Compound & Space group & Theory & Volume [Å³/atom] & experimental value \\
\hline
osmium digermanide (OsGe₂) & C2/m, no. 12 & r2SCAN & 15.7 & - \\
NiBiO₄ & I4₁md, no. 109 & HSE06 & 11.6 & - \\
SnInF₃ & Cm, no. 8 & r²SCAN+rVV10 & 19.2 & - \\
alpha-dicobalt silicide & - & OFR2 & 10.3 & volume 10.89 Å³/atom (diffraction) \\
V4GaC2 & P63/mmc & r2SCAN & 11.3 & - \\
LaPt6B2 & R-3m & r2SCAN & 15.8 & - \\
chalcopyrite copper aluminum disulfide & I4̄2d, no. 122 & r2SCAN & 18.4 & volume 18.57 Å³/atom (diffraction) \\
Nb₂LiO₅ & P1, no. 1 & r2SCAN & 11.6 & - \\
CoLaSrO₄ & I4mm, no. 107 & r²SCAN+U & 12.7 & - \\
SnHgAg₂Se₂S₂ & C2, no. 5 & r²SCAN+rVV10 & 25.9 & - \\
tetragonal Nb₅Ge₃ & - & r2SCAN & 16.8 & - \\
SmBiS3 & Pnma & r2SCAN & 24.3 & - \\